Calculated properties

Task: estimate the PBE result for Sc2O3 (space group P6/mmm).
Answer: low-frequency dielectric constant 14.7
In experiments on Sc2O3 (phase not stated), the static permittivity is 14 (single crystal, 298 K, 50 Hz to 50 kHz).

Q: What does PW91 give for Ca3Zr3Sn2C2 (space group No. 115) (+1% biaxial strain in (100), no Poisson relaxation)?
A: The density of states N(E) averaged over approximately EF ± 0.2 eV is 0.529 states/eV per atom.

Q: What does PBEsol give for Ti3Ta2Al11 (space group P4mm)?
A: The formation energy from the elements is -0.36 eV atom⁻¹.

Q: What does PBEsol give for Mg4Zn3O7 (space group No. 166) (+1.5% strain applied along the [1-100] axis)?
A: The mh* (harmonic average over directions) is 1.224 mₑ, the E(ε) − E(0) is 1.567 meV atom⁻¹ and the stress along the uniaxial loading direction (positive for tension) is 3.705 GPa.

Task: estimate the PBE result for a two-dimensional crystal of Re2S2SeTe.
Answer: formation energy from the elements -0.16 eV atom⁻¹

Q: What does r2SCAN give for ScNbPS2 (space group R3m) (-1.5% biaxial strain in the (0001) plane)?
A: The density of states N(E) averaged over approximately EF ± 0.2 eV is 0.402 states/eV per atom.

Task: estimate the PBE result for cotunnite-type strontium dihydride (biaxial ε∥ = -2.4%, (001) plane).
Answer: distance from hydrogen to the furthest atom in its first coordination sphere 3.012 Å and strain perpendicular to the (001) plane 1.481 %

Q: What does PBE give for In2GaAlO6 (space group No. 146) (at a pressure of 5 GPa)?
A: The average volume per atom is 10.7 Å³/atom.

Q: What does r²SCAN+D3(BJ) give for ordered KCl0.5Br0.5 (space group No. 166)?
A: The CBM effective mass is 0.41 mₑ.

Task: estimate the PBE result for MnPt (space group P4/mmm).
Answer: calculated band-gap energy 0.00 eV
Experimentally, it has a band gap of 0 eV (metallic, no gap).

Q: What does LDA give for Pb2SiN4 (space group Pm)?
A: The theoretical density is 8.477 g cm⁻³, the mean nearest-neighbour (NN) spacing is 1.947 Å, the a is 7.497 Å, the unit-cell parameter b is 3.236 Å, the lattice parameter c is 8.827 Å and the conventional unit-cell parameter β is 114.2 deg.

Task: estimate the PET-OMat-S (machine-learned potential) result for Ag5Ge2 (space group No. 166) (biaxial ε∥ = -1%, (10-10) plane).
Answer: average volume per atom 18.9 Å³/atom